DFT results

NiSi2 [Fm-3m] was studied in RPBE, where its bulk modulus equals 134 GPa.
SiC [Fm-3m] (with the lattice vectors of GeC) was studied in PET-OMAD-S (machine-learned potential), where its bulk modulus equals 84 GPa. In the lab, unstrained SiC (β, F-43m) shows a bulk modulus of 220 GPa.
Within PET-OMAD-S (machine-learned potential), TaNb₄CN₄ [P-6m2] is found to have a bulk modulus of 293 GPa.
In₃AlP₂Sb₂ [R3m] was studied in PBE, where its bulk modulus equals 48 GPa.
Zn₄TeSe₃ [R3m] was studied in optB88-vdW, where its bulk modulus equals 60 GPa.
ZnSiN₂ [R3m] was studied in PET-OMat-S (machine-learned potential), where its bulk modulus equals 161 GPa.
Within MACE-MPA-0 (machine-learned potential), FePtNi₆ intermetallic [Pmm2] is found to have a bulk modulus of 206 GPa.
Al₂PN [P-4m2] was studied in r2SCAN, where its bulk modulus equals 130 GPa.
Within SevenNet-0 (machine-learned potential), lead strontium ruthenium oxide (PbSrRu₂O₆) [Imm2] is found to have a bulk modulus of 150 GPa.
Within MACE-MPA-0 (machine-learned potential), barium oxide (Ba₂O₃) [I4₁md] is found to have a bulk modulus of 57 GPa.
HfTiSi4N8 [Pm] was studied in PET-OMAD-S (machine-learned potential), where its bulk modulus equals 170 GPa.
GaAlNP [P3m1] was studied in PET-OMAD-S (machine-learned potential), where its bulk modulus equals 113 GPa.
Within PET-MAD-S 1.6 (machine-learned potential), Cd2SSe [P3m1] is found to have a bulk modulus of 54 GPa.
nickel silicide (Ni₃Si) [Pm-3m] was studied in PBEsol, where its bulk modulus equals 239 GPa.
Within r2SCAN, rock-salt ScN [Fm-3m] is found to have a bulk modulus of 215 GPa. Experimentally, ScN (Fm-3m) has a bulk modulus of 221 GPa (powder, synchrotron XRD in a diamond anvil cell to 53.9 GPa).
barium lead titanium oxide (BaPbTi₂O₆) [Fm-3m] was studied in PBE, where its bulk modulus equals 167 GPa.
Ga₂Al₂SbAs₃ [Cm] was studied in PET-OMat-S (machine-learned potential), where its bulk modulus equals 58 GPa.
TaSbO5 [Pm] was studied in PET-MAD-S 1.6+D3(BJ) (machine-learned potential), where its bulk modulus equals 196 GPa.
Within PBE, LuS [Fm-3m] (on the lattice of YS) is found to have a bulk modulus of 72 GPa.
Y3GaO6 [R3] was studied in MACE-MPA-0+D3(BJ) (machine-learned potential), where its bulk modulus equals 147 GPa.
Within PBEsol, PbGe₄Si₇ [Cm] is found to have a bulk modulus of 76 GPa.
Ag3BiO3 [R3c] was studied in MACE-MPA-0 (machine-learned potential), where its bulk modulus equals 23 GPa.
lutetium tin oxide (Lu₂Sn₂O₇) [C2/m] was studied in SevenNet-l3i5 (machine-learned potential), where its bulk modulus equals 113 GPa.
rhombohedral KNbO₃ was studied in MACE-MPA-0 (machine-learned potential), where its bulk modulus equals 95 GPa. Experimentally, KNbO3 (orthorhombic, Amm2) has a bulk modulus of 143 GPa (300 K, isothermal, Murnaghan fit to 12 GPa, high-pressure X-ray diffraction).
magnesium aluminum arsenide (Mg₁₀AlAs) [Amm2] was studied in MACE-MPA-0 (machine-learned potential), where its bulk modulus equals 44 GPa.
Within SevenNet-0 (machine-learned potential), TiMo₂Si₂C₅ [R3m] is found to have a bulk modulus of 220 GPa.
Within PET-OMAD-S (machine-learned potential), MoWGe2 [P21] is found to have a bulk modulus of 205 GPa.
Within MACE-MPA-0 (machine-learned potential), niobium ruthenium silicide (NbRuSi) [F-43m] is found to have a bulk modulus of 242 GPa.
Hg₃S₂Se [Imm2] (with the lattice vectors of Cd₃S₂Se) was studied in PET-OMat-S (machine-learned potential), where its bulk modulus equals 54 GPa.
Within PBE, PtAl2 [I4/mcm] is found to have a bulk modulus of 133 GPa.
Al3PAs2 [P3m1] was studied in PBE, where its bulk modulus equals 72 GPa.
Within PET-OMat-S (machine-learned potential), CoNi2AgAl4 [P4/mmm] is found to have a bulk modulus of 142 GPa.